1. hcp Fe (P63/mmc), +1% uniaxial strain along [1-100]: DFT-PBEsol D(E) averaged from about 0.2 eV below to about 0.2 eV above EF 1.174 states/eV per atom, average Fermi velocity 3.688 10⁵ m/s, strain energy Es 1.628 meV/atom, σ_uniaxial (tensile > 0) 5.140 GPa
2. Sc8Au6InSn (C2/m): BLYP D(E) averaged from about 0.4 eV below to about 0.4 eV above EF 0.891 states/eV per atom
3. LTO lanthanum cuprate, biaxial ε∥ = +2%, (001) plane: DFT-r2SCAN a-axis lattice constant 5.417 angstrom, unit-cell edge length b 13.38 angstrom, unit cell dimension c 5.340 angstrom, mass density 6.953 g/cm3, average nearest-neighbour interatomic distance 2.162 angstrom, distance from oxygen to the closest atom in its first coordination shell 1.906 angstrom; vs experiment: La2CuO4 (distorted K2NiF4 type, Cmce): a = 3.807, c = 13.17 Å (pseudo-tetragonal cell, on the paper's own axes); unstrained La2CuO4 (Cmce): density = 7.03 g/cm³ (single crystal, annealed in N2)
4. Ag5 Al1 Ca1 Ga1 (Cmcm): DFT (LDA) D(E) averaged from about 0.4 eV below to about 0.4 eV above EF 0.323 states/eV per atom
5. beta-NaFeO2-type magnesium silicon nitride, -0.8% uniaxial deformation along [001]: TASK calculated minimum direct band gap 6.452 eV; vs experiment: MgSiN2 (Pna21): smallest direct gap = 6.35 eV (film, optical transmittance)
6. monoclinic ZrO2 (P21/c), +1.5% shear strain between [010] and [100]: DFT-r2SCAN strain energy Es 1.112 meV/atom, τ 1.959 GPa
7. Au1 F6 V1 (R3̄): WC (remark: doubtful: the cell is unstable against strain in DFT) elastic modulus C11 12.17 GPa, elastic modulus C12 8.39 GPa, elastic modulus C13 11.22 GPa, elastic modulus C33 33.39 GPa, elastic modulus C44 0.55 GPa
8. LaHfSbO6 (P312), +0.5% biaxial strain in the (11-20) plane: MS1 calculated band gap 3.87 eV
9. ScBr2I (C2/m): r²SCAN+D3(BJ) V/N 33.3 Å^3/atom
10. Au3 Fe4 Pt2 (Imm2): DFT-PBEsol mass density 15.58 g/cm3, average nearest-neighbour interatomic distance 2.571 angstrom, a-axis lattice constant 3.862 angstrom, unit-cell edge length b 8.151 angstrom, unit cell dimension c 8.157 angstrom, mean bond length between the Au site and its 12 nearest neighbours 2.768 angstrom
11. Ti6CoAg (I4/mmm): DFT-HSE06 D(E) averaged from about 0.2 eV below to about 0.2 eV above EF 0.546 states/eV per atom, arithmetic mean of the Voigt and Reuss shear moduli 56.94 GPa, Hill Young's modulus EH 150.1 GPa, elastic modulus C11 202.9 GPa, elastic modulus C12 90.14 GPa, elastic modulus C13 123.9 GPa
12. Al2 Ga5 P4 Sb3 (R3m), biaxial ε∥ = +2.4%, (101̄0) plane: PET-OMAD-S (machine-learned potential) strain energy Es 9.978 meV/atom, direction-averaged in-plane stress σip (positive for tension) 2.759 GPa